Relaxed structures from a DFT study of Ag on Ta's site in LiTaO3 (R3c)

They can include metastable forms and reference structures, such as a clean host or a free molecule. Learned potentials proposed many of the starting structures, and made any amorphous part.

A periodic cell (AgLi16O48Ta15, charge -4), relaxed in r2SCAN with forces of up to 0.18 eV/Å left:
80
Lattice="5.1374 -8.8982 0 -5.1374 -8.8982 0 -5.1374 -2.9661 -9.201" pbc="T T T"
Li -7.645 -7.419 -9.195
Li -0.001 -11.86 -8.792
Ta -5.138 -14.833 -8.484
Ta -7.712 -10.365 -8.483
Ta -2.578 -10.393 -8.481
Ta -5.116 -5.931 -8.483
O -4.206 -19.325 -7.683
O -1.701 -11.778 -7.688
O -4.353 -4.49 -7.678
O -4.152 -16.168 -7.529
O -1.661 -15.056 -7.525
O -6.784 -15.011 -7.527
O -4.466 -13.306 -7.535
O -6.68 -11.706 -7.521
O -4.24 -10.567 -7.527
O -7.027 -8.835 -7.532
O -1.925 -8.826 -7.53
O -4.134 -7.29 -7.528
Li -5.136 -8.895 -6.92
Li -2.376 -13.312 -6.799
Li -0.061 -9.069 -6.796
Li -2.684 -4.305 -6.788
Ta -2.608 -16.298 -6.185
Ta -5.127 -11.912 -6.187
Ta -2.536 -7.387 -6.183
Ag -0.002 -11.863 -5.995
O -3.571 -17.662 -5.236
O -3.327 -14.857 -5.201
O -1.165 -13.541 -5.184
O -6.021 -13.248 -5.201
O -3.47 -12.059 -5.229
O -5.746 -10.346 -5.216
O -0.869 -10.029 -5.171
O -3.572 -8.705 -5.212
O -6.085 -7.641 -5.212
O -0.927 -7.496 -5.198
O -3.228 -5.873 -5.235
O -3.11 -3.139 -5.177
Li -2.558 -19.246 -4.599
Li -2.602 -10.388 -4.588
Li -5.104 -5.949 -4.599
Li 0.002 -5.931 -4.446
Ta -2.499 -13.363 -3.914
Ta -0.041 -8.951 -3.913
Ta -5.139 -8.9 -3.906
Ta -2.586 -4.379 -3.908
O -1.643 -18.01 -2.933
O -4.241 -13.56 -2.949
O 0.889 -13.534 -2.946
O -1.891 -11.798 -2.943
O 1.01 -10.263 -2.943
O -4.125 -10.215 -2.935
O -4.497 -7.361 -2.941
O 0.66 -7.349 -2.944
O -1.55 -5.798 -2.948
O -1.614 -14.692 -2.809
O -1.638 -9.052 -2.807
O -1.868 -2.951 -2.81
Li 0.002 -11.864 -2.316
Li 2.494 -7.402 -2.214
Li -2.519 -7.349 -2.219
Li 0.04 -3.029 -2.217
Ta 0 -5.933 -1.657
Ta -0.003 -14.846 -1.586
Ta -2.572 -10.369 -1.585
Ta 2.58 -10.38 -1.583
O -3.567 -11.759 -0.699
O 1.877 -8.827 -0.7
O -1.001 -7.26 -0.662
O -3.442 -6.105 -0.7
O 1.647 -6.141 -0.657
O -0.643 -4.407 -0.656
O -0.979 -16.147 -0.612
O -0.632 -13.297 -0.615
O 1.565 -11.7 -0.61
O -0.923 -10.594 -0.607
O -3.219 -8.872 -0.61
O -0.937 -1.677 -0.605
Li -0.019 -8.846 -0.003
Li 2.538 -4.494 -0.001

A periodic cell (AgLi16O48Ta15, charge -2, atomic moments summing to 1.9 μB), relaxed in r2SCAN with forces of up to 0.13 eV/Å left:
80
Lattice="5.1374 -8.8982 0 -5.1374 -8.8982 0 -5.1374 -2.9661 -9.201" pbc="T T T"
Li -5.146 -11.837 -9.193
Li -7.673 -7.417 -9.188
Li -2.583 -7.436 -9.178
Li 0.024 -11.87 -8.989
Ta -5.137 -14.833 -8.481
Ta -7.703 -10.368 -8.482
Ta -2.578 -10.39 -8.48
Ta -5.128 -5.937 -8.477
O -4.214 -19.381 -7.61
O -1.659 -11.756 -7.599
O -4.397 -4.452 -7.608
O -4.138 -16.156 -7.518
O -6.784 -15.028 -7.519
O -1.644 -15.038 -7.516
O -4.484 -13.302 -7.521
O -6.699 -11.698 -7.517
O -4.238 -10.576 -7.524
O -7.037 -8.832 -7.531
O -1.927 -8.847 -7.524
O -4.131 -7.278 -7.522
Li -5.133 -8.894 -6.89
Li -2.474 -13.338 -6.802
Li -0.038 -8.993 -6.81
Li -2.615 -4.379 -6.818
Ta -2.583 -16.315 -6.181
Ta -5.13 -11.882 -6.181
Ag 0.005 -11.863 -6.221
Ta -2.557 -7.407 -6.18
O -3.559 -17.644 -5.216
O -3.247 -14.808 -5.217
O -1.071 -13.335 -5.181
O -6.099 -13.206 -5.214
O -3.489 -12.059 -5.213
O -5.772 -10.336 -5.216
O -0.738 -10.2 -5.183
O -3.57 -8.731 -5.214
O -6.065 -7.625 -5.215
O -0.925 -7.579 -5.211
O -3.22 -5.89 -5.218
O -3.325 -3.155 -5.179
Li -2.565 -10.393 -4.605
Li 2.563 -10.379 -4.593
Li -5.121 -5.926 -4.617
Li 0.007 -5.932 -4.503
Ta -2.506 -13.345 -3.902
Ta -0.026 -8.952 -3.902
Ta -5.139 -8.9 -3.889
Ta -2.6 -4.396 -3.903
O -1.646 -17.999 -2.92
O -1.59 -14.691 -2.867
O -4.217 -13.558 -2.94
O 0.912 -13.546 -2.914
O -1.912 -11.809 -2.915
O -4.135 -10.218 -2.919
O 1.007 -10.234 -2.913
O -1.65 -9.077 -2.869
O -4.492 -7.367 -2.926
O 0.647 -7.368 -2.941
O -1.561 -5.771 -2.939
O -1.892 -2.924 -2.873
Li 0.006 -11.861 -2.283
Li 2.529 -7.413 -2.263
Li -2.541 -7.377 -2.244
Li 0.026 -3.003 -2.237
Ta -0.005 -14.846 -1.58
Ta -2.573 -10.374 -1.579
Ta 2.584 -10.383 -1.577
Ta 0.002 -5.931 -1.637
O -3.568 -11.727 -0.652
O 1.904 -8.842 -0.652
O -3.471 -6.122 -0.651
O -0.995 -16.154 -0.613
O -0.638 -13.299 -0.616
O 1.569 -11.702 -0.612
O -0.924 -10.586 -0.609
O -3.217 -8.854 -0.616
O -1.007 -7.254 -0.646
O 1.641 -6.142 -0.635
O -0.638 -4.4 -0.644
O -0.921 -1.682 -0.61

A periodic cell (AgLi16O48Ta15), relaxed in r2SCAN with forces of up to 0.40 eV/Å left:
80
Lattice="5.1374 -8.8982 0 -5.1374 -8.8982 0 -5.1374 -2.9661 -9.201" pbc="T T T"
Li -2.57 -16.334 -9.167
Li -5.12 -11.871 -9.16
Li -2.567 -7.416 -9.163
Li 0.013 -11.882 -9.095
Ta -5.135 -14.839 -8.475
Ta -7.687 -10.391 -8.488
Ta -2.574 -10.381 -8.484
Ta -5.145 -5.955 -8.482
O -4.241 -19.453 -7.544
O -4.129 -16.156 -7.505
O -6.777 -15.049 -7.507
O -1.633 -15.037 -7.507
O -4.492 -13.306 -7.512
O -1.587 -11.758 -7.535
O -6.708 -11.703 -7.509
O -4.218 -10.598 -7.521
O -1.922 -8.864 -7.521
O -7.054 -8.849 -7.525
O -4.129 -7.267 -7.514
O -4.429 -4.404 -7.543
Li -5.134 -8.91 -6.857
Li -2.52 -13.359 -6.82
Li -0.025 -8.936 -6.829
Li -2.576 -4.426 -6.835
Ag 0.004 -11.876 -6.281
Ta -2.566 -16.334 -6.175
Ta -5.127 -11.877 -6.174
Ta -2.568 -7.429 -6.175
O -3.559 -17.649 -5.205
O -3.193 -14.784 -5.221
O -6.146 -13.189 -5.218
O -0.997 -13.238 -5.213
O -3.491 -12.072 -5.201
O -5.772 -10.338 -5.219
O -0.692 -10.317 -5.232
O -3.571 -8.748 -5.214
O -6.057 -7.633 -5.211
O -0.92 -7.648 -5.218
O -3.209 -5.897 -5.211
O -3.447 -3.146 -5.213
Li -2.563 -10.403 -4.593
Li 2.571 -10.379 -4.593
Li -5.121 -5.938 -4.596
Li 0.004 -5.941 -4.566
Ta -2.538 -13.337 -3.887
Ta -5.135 -8.91 -3.872
Ta 0.008 -8.943 -3.884
Ta -2.604 -4.443 -3.89
O -1.645 -18.012 -2.912
O -1.56 -14.681 -2.918
O -4.198 -13.565 -2.915
O 0.922 -13.561 -2.9
O -1.916 -11.824 -2.898
O -4.131 -10.23 -2.907
O 1.006 -10.235 -2.899
O -1.645 -9.118 -2.923
O -4.485 -7.375 -2.914
O 0.64 -7.384 -2.921
O -1.564 -5.761 -2.915
O -1.917 -2.922 -2.925
Li 0.004 -11.876 -2.263
Li -2.564 -7.424 -2.279
Li 2.569 -7.427 -2.277
Li 0.005 -2.976 -2.278
Ta -0.01 -14.849 -1.575
Ta -2.562 -10.384 -1.573
Ta 2.584 -10.407 -1.575
Ta 0.001 -5.942 -1.606
O -1.012 -16.167 -0.621
O -0.644 -13.307 -0.614
O -3.559 -11.695 -0.59
O 1.575 -11.721 -0.612
O -0.916 -10.587 -0.605
O 1.941 -8.872 -0.6
O -3.2 -8.841 -0.627
O -1.004 -7.255 -0.615
O 1.642 -6.157 -0.612
O -3.507 -6.145 -0.59
O -0.629 -4.406 -0.618
O -0.911 -1.704 -0.614

A periodic cell (AgLi16O48Ta15, charge +2), relaxed in r2SCAN with forces of up to 0.78 eV/Å left:
80
Lattice="5.1374 -8.8982 0 -5.1374 -8.8982 0 -5.1374 -2.9661 -9.201" pbc="T T T"
Li -2.561 -16.314 -9.174
Li -5.092 -11.923 -9.17
Li -2.565 -7.368 -9.132
Ta -5.143 -14.848 -8.498
Ta -7.683 -10.382 -8.479
Ta -2.6 -10.346 -8.515
Ta -5.129 -5.925 -8.511
O -4.34 -19.338 -7.66
O -1.629 -11.825 -7.698
O -4.424 -4.34 -7.605
O -4.106 -16.093 -7.477
O -6.79 -15.064 -7.536
O -1.614 -15 -7.531
O -4.568 -13.278 -7.52
O -4.235 -10.597 -7.521
O -1.945 -8.866 -7.519
O -7.042 -8.833 -7.522
O -4.131 -7.232 -7.518
O -6.808 -11.686 -7.4
Li -7.679 -13.415 -7.004
Li -2.673 -13.398 -7.009
Li -5.123 -8.883 -6.845
Li -0.036 -8.842 -6.847
Ag -0.067 -11.744 -6.459
Ta -2.506 -16.318 -6.196
Ta -5.125 -11.852 -6.171
Ta -2.578 -7.412 -6.186
O -0.733 -10.183 -5.363
O -3.011 -14.675 -5.255
O -3.539 -17.586 -5.203
O -6.197 -13.149 -5.19
O -3.438 -12.09 -5.235
O -5.759 -10.331 -5.204
O -3.557 -8.727 -5.208
O -6.019 -7.638 -5.219
O -0.915 -7.578 -5.237
O -3.204 -5.846 -5.225
O -0.417 -13.084 -4.98
Li -5.063 -14.871 -4.675
O 0.773 -12.302 -4.704
Li -2.539 -10.384 -4.618
Li -5.056 -6.093 -4.496
Li -2.456 -19.086 -4.42
Ta -5.101 -8.917 -3.862
Ta -0.002 -8.893 -3.915
Ta -2.659 -13.319 -3.801
Ta -2.512 -4.59 -3.811
O -2.026 -2.904 -3.034
O -1.637 -18.013 -2.93
O -1.531 -14.616 -2.947
O -4.253 -13.525 -2.901
O -1.89 -11.8 -2.938
O -4.123 -10.242 -2.902
O 1.001 -10.183 -2.94
O -1.643 -9.105 -2.949
O -4.49 -7.371 -2.906
O 0.642 -7.33 -2.944
O 1.01 -13.626 -2.784
O -1.575 -5.857 -2.85
Li -2.527 -16.319 -2.35
Li 0.035 -11.86 -2.339
Li -2.61 -7.502 -2.26
Li -0.062 -2.919 -2.252
Ta -2.535 -10.382 -1.588
Ta 2.548 -10.387 -1.587
Ta -0.014 -14.838 -1.542
Ta 0.011 -5.991 -1.529
O -1.056 -16.181 -0.67
O -0.915 -1.738 -0.697
O -0.664 -13.315 -0.587
O -3.543 -11.684 -0.599
O 1.568 -11.709 -0.618
O -0.904 -10.584 -0.622
O 1.898 -8.863 -0.622
O -3.159 -8.823 -0.641
O 1.67 -6.113 -0.625
O -0.629 -4.416 -0.631
O -0.964 -7.286 -0.545
O -3.513 -6.147 -0.549
Li -5.141 -8.9 -0.059

A periodic cell (AgLi16O48Ta15, charge +4), relaxed in r2SCAN with forces of up to 0.29 eV/Å left:
80
Lattice="5.1374 -8.8982 0 -5.1374 -8.8982 0 -5.1374 -2.9661 -9.201" pbc="T T T"
Li -2.705 -16.362 -9.164
Li -7.605 -16.185 -9.107
Li -5.144 -11.871 -9.134
O -0.506 -12.467 -8.571
Ta -2.628 -10.197 -8.623
Ta -5.192 -6.322 -8.587
Ta -5.095 -14.821 -8.432
Ta -7.7 -10.399 -8.43
O -1.505 -11.929 -7.661
O -4.069 -16.143 -7.474
O -6.752 -15.066 -7.457
O -6.646 -11.696 -7.488
O -4.115 -10.613 -7.473
O -7.01 -8.855 -7.47
O -1.879 -8.883 -7.471
O -4.111 -7.353 -7.46
O -4.153 -19.476 -7.374
O -1.51 -15.019 -7.382
O -4.452 -13.32 -7.43
Li -5.114 -17.806 -6.958
Li -5.114 -8.977 -6.8
Li -2.54 -13.475 -6.735
Li -7.464 -13.351 -6.713
Ta -2.535 -16.345 -6.156
Ta -5.056 -11.846 -6.194
Ag 0.032 -11.834 -6.13
Ta -2.535 -7.421 -6.13
O -3.359 -3.222 -5.274
O -3.549 -17.663 -5.165
O -3.143 -14.78 -5.192
O -0.982 -13.215 -5.185
O -5.72 -10.335 -5.172
O -0.879 -7.597 -5.154
O -3.193 -5.89 -5.195
O -6.154 -13.106 -5.144
O -3.493 -12.078 -5.117
O -0.796 -10.297 -5.145
O -3.518 -8.743 -5.139
O -6.049 -7.637 -5.116
Li -7.655 -10.399 -4.938
Li -5.089 -14.759 -4.713
Li -5.117 -5.922 -4.585
Li -2.623 -10.423 -4.467
Ta -5.092 -8.881 -3.889
Ta -0.013 -8.894 -3.927
Ta -2.539 -13.37 -3.83
Ta -2.58 -4.456 -3.816
Li -5.118 -11.855 -3.032
O -1.535 -14.683 -2.883
O -4.233 -13.603 -2.917
O 0.911 -13.527 -2.885
O 0.957 -10.272 -2.889
O -1.607 -9.139 -2.874
O -1.577 -5.833 -2.903
O -1.968 -11.852 -2.796
O -4.115 -10.204 -2.819
O -4.489 -7.418 -2.781
O 0.722 -7.437 -2.85
O -1.902 -2.96 -2.795
O -1.525 -18.063 -2.741
Li -2.444 -16.349 -2.411
Li -0.077 -11.89 -2.223
Li -2.59 -7.473 -2.211
Ta 2.392 -10.363 -1.673
Ta -0.027 -6.066 -1.704
Ta 0.018 -14.772 -1.549
Ta -2.556 -10.396 -1.508
Li -5.051 -8.699 -1.099
O -1.037 -16.104 -0.621
O -0.625 -13.269 -0.568
O 1.591 -11.704 -0.56
O -3.167 -8.81 -0.612
O 1.944 -8.835 -0.597
O -0.982 -7.264 -0.588
O 1.607 -6.013 -0.558
O -0.778 -4.503 -0.608
O -0.913 -10.592 -0.543
O -3.517 -6.154 -0.523
O -3.624 -11.568 -0.347
O -1.014 -1.628 -0.249

A periodic cell (AgLi16O48Ta15, charge +4, atomic moments summing to 1.7 μB), relaxed in r2SCAN with forces of up to 0.29 eV/Å left:
80
Lattice="5.1374 -8.8982 0 -5.1374 -8.8982 0 -5.1374 -2.9661 -9.201" pbc="T T T"
Li -2.708 -16.351 -9.162
Li -7.628 -16.204 -9.103
Li -5.125 -11.891 -9.12
O -0.496 -12.559 -8.603
Ta -2.615 -10.223 -8.612
Ta -5.188 -6.281 -8.582
Ta -5.114 -14.838 -8.445
Ta -7.688 -10.403 -8.43
O -1.48 -11.999 -7.674
O -4.066 -16.126 -7.468
O -6.763 -15.067 -7.467
O -4.482 -13.316 -7.458
O -6.646 -11.688 -7.461
O -4.101 -10.631 -7.461
O -1.882 -8.882 -7.48
O -7.021 -8.842 -7.462
O -4.115 -7.338 -7.461
O -4.152 -19.482 -7.386
O -1.49 -14.965 -7.35
Li -5.114 -17.826 -6.913
Li -2.629 -13.471 -6.832
Li -5.1 -8.976 -6.797
Li -7.453 -13.347 -6.689
Ta -2.527 -16.338 -6.152
Ta -5.047 -11.868 -6.176
Ag 0.102 -11.889 -6.193
Ta -2.55 -7.428 -6.145
O -3.314 -3.193 -5.281
O -3.102 -14.733 -5.191
O -3.422 -12.096 -5.157
O -5.712 -10.358 -5.16
O -0.824 -10.162 -5.234
O -0.896 -7.585 -5.151
O -3.18 -5.889 -5.202
O -3.547 -17.606 -5.143
O -0.792 -13.235 -5.075
O -6.09 -13.138 -5.121
O -3.525 -8.745 -5.142
O -6.04 -7.655 -5.127
Li -7.67 -10.367 -4.909
Li -5.084 -14.795 -4.711
Li -2.603 -10.42 -4.494
Li -5.062 -6.027 -4.539
Ta -5.101 -8.903 -3.884
Ta -0.054 -8.882 -3.91
Ta -2.577 -4.435 -3.852
Ta -2.618 -13.368 -3.777
Li -5.158 -11.833 -2.969
O -1.553 -14.663 -2.878
O -4.251 -13.55 -2.86
O 0.9 -13.539 -2.919
O 0.927 -10.274 -2.921
O 0.716 -7.387 -2.861
O -1.585 -5.812 -2.88
O -1.555 -18.06 -2.773
O -1.952 -11.832 -2.827
O -4.128 -10.204 -2.803
O -1.619 -9.097 -2.834
O -4.501 -7.419 -2.791
O -1.925 -2.952 -2.801
Li -2.466 -16.346 -2.417
Li -0.072 -11.899 -2.216
Li -2.605 -7.455 -2.24
Ta 2.372 -10.361 -1.684
Ta -0.052 -6.069 -1.669
Ta 0.016 -14.779 -1.551
Ta -2.544 -10.377 -1.512
Li -5.064 -8.725 -1.094
O -1.031 -16.114 -0.625
O -0.638 -13.276 -0.575
O 1.564 -11.706 -0.582
O -3.169 -8.816 -0.588
O 1.927 -8.837 -0.613
O -0.975 -7.277 -0.559
O -0.776 -4.494 -0.574
O -0.913 -10.589 -0.547
O -3.523 -6.15 -0.523
O 1.6 -6.04 -0.548
O -3.614 -11.574 -0.367
O -1.033 -1.662 -0.342

A periodic cell (AgLi16O48Ta15, charge -3, atomic moments summing to 1 μB), relaxed in r2SCAN with forces of up to 0.74 eV/Å left:
80
Lattice="5.1374 -8.8982 0 -5.1374 -8.8982 0 -5.1374 -2.9661 -9.201" pbc="T T T"
Li -5.149 -11.827 -9.197
Li -2.59 -7.454 -9.188
Li -7.658 -7.418 -9.19
Li 0.021 -11.894 -8.932
Ta -5.14 -14.834 -8.479
Ta -7.712 -10.373 -8.475
Ta -2.564 -10.396 -8.466
Ta -5.107 -5.958 -8.5
O -4.301 -4.52 -7.731
O -4.202 -19.377 -7.605
O -1.652 -11.761 -7.602
O -4.144 -16.163 -7.521
O -6.784 -15.023 -7.523
O -1.64 -15.047 -7.516
O -4.475 -13.307 -7.52
O -6.687 -11.701 -7.517
O -4.229 -10.578 -7.518
O -7.033 -8.837 -7.526
O -1.916 -8.841 -7.528
O -4.125 -7.308 -7.534
Li -5.131 -8.897 -6.901
Li -2.438 -13.34 -6.803
Li -0.042 -9.012 -6.79
Li -2.635 -4.36 -6.814
Ta -2.588 -16.305 -6.186
Ta -5.126 -11.889 -6.18
Ag 0.001 -11.874 -6.169
Ta -2.545 -7.399 -6.174
O -3.565 -17.64 -5.22
O -3.26 -14.812 -5.219
O -1.085 -13.387 -5.168
O -6.087 -13.21 -5.213
O -3.486 -12.054 -5.212
O -5.769 -10.336 -5.216
O -0.841 -10.048 -5.159
O -3.574 -8.715 -5.208
O -6.071 -7.626 -5.209
O -0.927 -7.493 -5.202
O -3.238 -5.884 -5.227
O -3.3 -3.167 -5.175
Li -2.588 -10.372 -4.586
Li 2.547 -10.377 -4.604
Li -5.124 -5.933 -4.609
Li 0.016 -5.91 -4.478
Ta -2.492 -13.345 -3.906
Ta -0.06 -8.955 -3.92
Ta -5.142 -8.896 -3.893
Ta -2.605 -4.394 -3.905
O -4.218 -13.557 -2.952
O -1.646 -17.996 -2.92
O 0.904 -13.547 -2.912
O -1.896 -11.795 -2.932
O -4.13 -10.213 -2.931
O 1.004 -10.238 -2.922
O -4.493 -7.365 -2.924
O 0.651 -7.344 -2.947
O -1.567 -5.772 -2.943
O -1.888 -2.927 -2.869
O -1.598 -14.693 -2.841
O -1.646 -9.049 -2.804
Li 0.006 -11.857 -2.294
Li -2.535 -7.363 -2.225
Li 2.507 -7.409 -2.242
Li 0.03 -3.015 -2.243
Ta 0.011 -5.944 -1.651
Ta -0.007 -14.85 -1.575
Ta -2.575 -10.373 -1.579
Ta 2.576 -10.385 -1.585
O -3.561 -11.776 -0.72
O 1.903 -8.844 -0.653
O -3.468 -6.119 -0.655
O -0.648 -4.412 -0.673
O -0.984 -16.165 -0.605
O -0.639 -13.303 -0.611
O 1.563 -11.705 -0.613
O -0.927 -10.593 -0.6
O -3.225 -8.863 -0.607
O -1.005 -7.25 -0.644
O 1.647 -6.153 -0.638
O -0.933 -1.689 -0.619

A periodic cell (AgLi16O48Ta15, charge -1, atomic moments summing to 0.9 μB), relaxed in r2SCAN with forces of up to 0.11 eV/Å left:
80
Lattice="5.1374 -8.8982 0 -5.1374 -8.8982 0 -5.1374 -2.9661 -9.201" pbc="T T T"
Li -5.13 -11.855 -9.182
Li -7.686 -7.42 -9.181
Li -2.574 -7.427 -9.173
Li 0.017 -11.895 -9.04
Ta -5.139 -14.834 -8.479
Ta -7.701 -10.387 -8.48
Ta -2.565 -10.383 -8.475
Ta -5.123 -5.959 -8.492
O -4.371 -4.47 -7.645
O -4.224 -19.449 -7.533
O -4.134 -16.153 -7.513
O -6.784 -15.037 -7.519
O -1.633 -15.043 -7.52
O -4.488 -13.303 -7.516
O -6.7 -11.698 -7.515
O -1.59 -11.745 -7.537
O -4.216 -10.589 -7.518
O -1.914 -8.856 -7.52
O -7.054 -8.847 -7.523
O -4.124 -7.295 -7.532
Li -5.133 -8.9 -6.879
Li -2.488 -13.351 -6.82
Li -0.025 -8.962 -6.801
Li -2.604 -4.4 -6.835
Ag 0.002 -11.868 -6.254
Ta -2.573 -16.317 -6.184
Ta -5.129 -11.875 -6.178
Ta -2.562 -7.41 -6.178
O -3.564 -17.626 -5.208
O -3.198 -14.775 -5.228
O -6.137 -13.186 -5.22
O -1.012 -13.247 -5.206
O -3.495 -12.058 -5.205
O -5.775 -10.33 -5.223
O -0.753 -10.177 -5.19
O -3.571 -8.73 -5.214
O -6.059 -7.622 -5.216
O -0.928 -7.567 -5.203
O -3.228 -5.886 -5.222
O -3.432 -3.157 -5.211
Li -2.576 -10.379 -4.594
Li 2.546 -10.373 -4.607
Li -5.126 -5.921 -4.623
Li 0.017 -5.918 -4.529
Ta -2.523 -13.327 -3.896
Ta -5.141 -8.897 -3.885
Ta -0.03 -8.939 -3.894
Ta -2.609 -4.426 -3.899
O -1.646 -17.996 -2.915
O -1.572 -14.676 -2.9
O -4.198 -13.553 -2.936
O 0.918 -13.552 -2.9
O -1.905 -11.801 -2.92
O -4.131 -10.216 -2.922
O 0.998 -10.216 -2.905
O -1.651 -9.069 -2.864
O -4.491 -7.366 -2.918
O 0.644 -7.349 -2.932
O -1.572 -5.753 -2.927
O -1.921 -2.911 -2.925
Li 0.006 -11.859 -2.27
Li -2.557 -7.389 -2.251
Li 2.541 -7.414 -2.27
Li 0.012 -2.988 -2.262
Ta -0.01 -14.847 -1.578
Ta -2.573 -10.378 -1.577
Ta 2.581 -10.392 -1.584
Ta 0.01 -5.946 -1.621
O -3.564 -11.739 -0.664
O -0.643 -4.412 -0.656
O -1 -16.165 -0.613
O -0.643 -13.304 -0.616
O 1.565 -11.708 -0.619
O -0.925 -10.588 -0.606
O -3.217 -8.851 -0.612
O 1.935 -8.858 -0.61
O -1.008 -7.251 -0.619
O 1.647 -6.152 -0.616
O -3.498 -6.141 -0.607
O -0.921 -1.704 -0.629

A periodic cell (AgLi16O48Ta15, charge +1, atomic moments summing to 0.9 μB), relaxed in r2SCAN with forces of up to 0.70 eV/Å left:
80
Lattice="5.1374 -8.8982 0 -5.1374 -8.8982 0 -5.1374 -2.9661 -9.201" pbc="T T T"
Li -5.123 -11.906 -9.172
Li -2.581 -7.405 -9.14
Ta -5.144 -14.847 -8.507
Ta -7.696 -10.378 -8.479
Ta -2.595 -10.403 -8.486
Ta -5.12 -5.91 -8.519
O -4.322 -19.322 -7.668
O -1.744 -11.843 -7.674
O -4.419 -4.339 -7.626
O -4.104 -16.094 -7.487
O -6.792 -15.059 -7.541
O -1.612 -15.006 -7.549
O -4.569 -13.286 -7.52
O -4.278 -10.591 -7.529
O -1.958 -8.874 -7.509
O -7.033 -8.835 -7.522
O -4.132 -7.228 -7.527
O -6.808 -11.698 -7.413
Li -7.691 -13.419 -7
Li -2.668 -13.393 -7.009
Li -5.119 -8.88 -6.863
Li -0.042 -8.846 -6.852
Ag 0.017 -11.726 -6.441
Ta -2.499 -16.312 -6.208
Ta -5.132 -11.851 -6.179
Ta -2.573 -7.417 -6.199
O -2.997 -14.667 -5.266
O -0.675 -10.184 -5.317
O -3.528 -17.565 -5.203
O -6.2 -13.147 -5.193
O -3.45 -12.085 -5.232
O -5.777 -10.335 -5.206
O -3.557 -8.73 -5.21
O -6.009 -7.635 -5.227
O -0.915 -7.56 -5.246
O -3.206 -5.849 -5.23
O -0.348 -13.06 -4.967
Li -5.071 -14.856 -4.633
Li -2.516 -10.385 -4.64
O 0.844 -12.31 -4.549
Li -5.056 -6.079 -4.498
Li -2.477 -19.088 -4.418
Ta -5.104 -8.92 -3.867
Ta -0.018 -8.895 -3.932
Ta -2.643 -13.319 -3.812
Ta -2.524 -4.579 -3.813
O 0.644 -7.312 -2.965
O -2.029 -2.9 -3.03
O -1.641 -18.01 -2.938
O -1.53 -14.617 -2.936
O -4.237 -13.515 -2.914
O -1.878 -11.796 -2.95
O -4.123 -10.248 -2.915
O 1.007 -10.16 -2.94
O -1.648 -9.09 -2.94
O -4.502 -7.392 -2.893
O -1.562 -5.853 -2.869
O 1.048 -13.69 -2.713
Li 0.067 -11.875 -2.399
Li -2.563 -16.318 -2.314
Li -2.6 -7.471 -2.247
Li -0.067 -2.929 -2.247
Ta -2.54 -10.379 -1.598
Ta 2.536 -10.362 -1.589
Ta -0.025 -14.858 -1.522
Ta 0.019 -5.996 -1.54
O 1.855 -8.841 -0.673
O -0.626 -4.409 -0.651
O -0.924 -1.721 -0.697
O -1.058 -16.211 -0.645
O -0.676 -13.33 -0.573
O -3.545 -11.696 -0.628
O 1.557 -11.703 -0.632
O -0.912 -10.585 -0.623
O -3.163 -8.834 -0.635
O -0.975 -7.282 -0.562
O 1.665 -6.117 -0.64
O -3.51 -6.156 -0.55
Li 5.113 -8.914 -0.009
Li -2.55 -4.442 -0.004

A periodic cell (AgLi16O48Ta15, charge +3, atomic moments summing to 0.9 μB), relaxed in r2SCAN with forces of up to 0.21 eV/Å left:
80
Lattice="5.1374 -8.8982 0 -5.1374 -8.8982 0 -5.1374 -2.9661 -9.201" pbc="T T T"
Li -2.694 -16.355 -9.156
Li -7.623 -16.193 -9.11
Li -5.146 -11.861 -9.132
O -0.494 -12.541 -8.598
Ta -2.613 -10.219 -8.61
Ta -5.2 -6.293 -8.591
Ta -5.099 -14.824 -8.431
Ta -7.694 -10.401 -8.428
O -1.49 -11.973 -7.68
O -4.081 -16.151 -7.478
O -6.759 -15.058 -7.462
O -6.634 -11.699 -7.482
O -4.102 -10.627 -7.465
O -7.018 -8.856 -7.459
O -1.881 -8.882 -7.471
O -4.116 -7.333 -7.464
O -4.129 -19.503 -7.372
O -1.532 -15.022 -7.397
O -4.444 -13.327 -7.432
Li -5.108 -17.845 -6.937
Li -5.111 -8.975 -6.809
Li -2.524 -13.472 -6.729
Li -7.467 -13.33 -6.683
Ta -5.054 -11.867 -6.177
Ag 0.055 -11.893 -6.17
Ta -2.548 -16.339 -6.147
Ta -2.539 -7.413 -6.135
O -3.56 -17.646 -5.16
O -3.16 -14.779 -5.188
O -5.726 -10.342 -5.172
O -0.818 -10.211 -5.185
O -3.198 -5.889 -5.195
O -3.36 -3.224 -5.24
O -0.971 -13.219 -5.144
O -6.114 -13.135 -5.136
O -3.482 -12.064 -5.11
O -3.529 -8.735 -5.146
O -6.053 -7.633 -5.12
O -0.894 -7.564 -5.141
Li -7.682 -10.393 -4.967
Li -5.077 -14.764 -4.675
Li -5.118 -5.918 -4.584
Li -2.61 -10.406 -4.478
Ta -5.104 -8.886 -3.889
Ta -0.058 -8.902 -3.931
Ta -2.502 -13.36 -3.848
Ta -2.58 -4.433 -3.835
Li -5.102 -11.871 -3.029
O -1.529 -14.684 -2.874
O -4.205 -13.596 -2.9
O 0.93 -13.541 -2.87
O 0.937 -10.272 -2.904
O 0.72 -7.426 -2.854
O -1.568 -5.815 -2.899
O -1.549 -18.047 -2.761
O -1.966 -11.838 -2.789
O -4.129 -10.199 -2.815
O -1.623 -9.11 -2.843
O -4.49 -7.425 -2.778
O -1.897 -2.948 -2.799
Li -2.464 -16.336 -2.412
Li -0.075 -11.896 -2.227
Li -2.582 -7.453 -2.201
Ta 2.381 -10.358 -1.685
Ta -0.012 -6.063 -1.718
Ta 0.022 -14.777 -1.544
Ta -2.55 -10.38 -1.509
Li -5.058 -8.716 -1.092
O -1.024 -16.114 -0.61
O -0.633 -13.274 -0.567
O 1.573 -11.705 -0.577
O -3.175 -8.808 -0.6
O 1.934 -8.838 -0.608
O -0.976 -7.253 -0.581
O -0.763 -4.499 -0.597
O -0.913 -10.585 -0.537
O -3.512 -6.149 -0.52
O 1.617 -6.038 -0.548
O -3.619 -11.564 -0.353
O -1.031 -1.662 -0.334
